Benchmark for LiV3O6(TeO3)2 (P-1)

Volume: calculated: r²SCAN 12.74 Å³/atom | lab: 12.83 Å³/atom (120 K, diffraction)